Computed values

formula	space group	case	experiment	theory	remark	result
PdAu2Zn5	C2/m	nickel replacing palladium, 1/4 substitution	-	N12	-	density of states within about 0.4 eV of the Fermi level 0.241 states/eV per atom
Ta10IrPd	P-1	-	-	DFT (PBEsol)	-	longitudinal speed of sound in a polycrystal 4.436 km/s; transverse speed of sound in a polycrystal 2.190 km/s; elastic Debye temperature 284.5 K
LaTiGe	P4/nmm	(100) surface, 4.1 Å film	-	DFT (PBEsol)	-	density of states within about 0.2 eV of the Fermi level 0.941 states/eV per atom; spin polarisation near the Fermi level 6.26 %; largest spin moment on one atom 0.746 μB
Ti2Mo3	R-3m	(11-20) surface, 11.0 Å film	-	r2SCAN meta-GGA	-	mean distance to the nearest neighbour 2.615 Å; distance between the film's outermost nuclei 8.733 Å; shortest distance between two atoms 2.560 Å
Zr2Sb	I4/mmm	(100) surface, 10.2 Å film	-	DFT (PBEsol)	-	surface energy 1.7 J/m²
Hg5ZnSeTe5	P1	neutral Zn-on-Hg antisite (site 3 of 5), 36-atom cell	-	r2SCAN meta-GGA	-	mean outward shift of the defect site's first shell of neighbours -0.168 Å; largest shift of a host atom 0.180 Å
Ti4IrAu	P4/mmm	platinum replacing iridium, 1/4 substitution	-	PET-MAD-S 1.6 (machine-learned potential)	-	substitution energy 0.2 eV
Ca6CuPdGa6Sn4	P-62m	-	-	optB88-vdW	-	density of states within about 0.4 eV of the Fermi level 0.341 states/eV per atom
BaPbO3	Imma	neutral Xe interstitial, 30-atom cell, from the pure elements	-	r2SCAN+SOC	doubtful: it includes the strain energy of another functional's geometry	formation energy 8.1 eV
CaSiO3	Cmcm	-	CaSiO3 (P-1): formation enthalpy -1635 kJ/mol (298 K, Kubaschewski's thermochemical tables)	r2SCAN meta-GGA	-	formation energy -3.0 eV per atom
BaAgSi	P2_13	(001)-oriented surface, 13.6 Å thin film	-	PET-MAD-S 1.6 (machine-learned potential)	-	surface energy 0.9 J/m²
HfNb2Si2	P4/mbm	(100) surface, 3.4 Å film	-	MS0	doubtful: it includes the strain energy of another functional's geometry	surface energy 2.8 J/m²
Ti4TaN4	I4/m	neutral tantalum vacancy defect, 36-atom simulation cell	-	MS0	-	density of states within about 0.4 eV of the Fermi level 0.364 states/eV per atom
TiNb2TaC4	P4/mmm	neutral carbon vacancy defect (next to 4 Nb and 2 Ta), 32-atom supercell, elemental reference states	-	r2SCAN+SOC	doubtful: it includes the strain energy of another functional's geometry	formation energy 0.4 eV
MgTi2Mo	P4/mmm	-	-	optPBE-vdW	-	bulk modulus 92 GPa
Pd2NiF8	C2/m	(100)-oriented surface, 13.4 Å thin film	-	DFT (PBEsol)	not the ground state; doubtful	magnetic moment 0.1 μB per atom
Sr2Ni3RuGe4	C222	-	-	DFT (PBEsol)	doubtful: it relaxed to a cell whose proportions differ from the given one's by over 8%	formation energy -0.5 eV per atom
FeCoPt6Cu8	P-1	-	-	EAM (force field)	-	bulk modulus 173 GPa
HfPtCuIn	F-43m	-	-	DFT (PBEsol)	-	elastic constant C44 80.44 GPa; Poisson's ratio (Hill average) 0.389
NaLuPo2	R-3m	(11-20) surface, 4.4 Å film	-	HSE06 hybrid DFT	-	ionization energy 5.5 eV
MgSc2Au	P4/mmm	-	-	HSE06 hybrid DFT	-	density of states within about 0.4 eV of the Fermi level 0.345 states/eV per atom
Au3Ag7Zn	P3	-	-	HSE06 hybrid DFT	doubtful	density of states within about 0.4 eV of the Fermi level 0.207 states/eV per atom
ScGe2TaO8	I-4	molybdenum replacing tantalum, 1/4 substitution	-	r2SCAN+rVV10	-	net spin moment of the cell 1 μB; largest spin moment on one atom 0.675 μB
CrAl	Imma	(110)-oriented surface, 3.7 Å thin film	-	DFT (PBEsol)	-	calculated band gap 0.0 eV